With PET-MAD-S 1.6+D3(BJ) (machine-learned potential), we obtain for Cs2F6Ge [P-3m1, trigonal] a volume per atom of 17.6 A^3/atom. As measured, Cs2F6Ge (Fm-3m) has a volume of 20.18 Å³/atom (diffraction).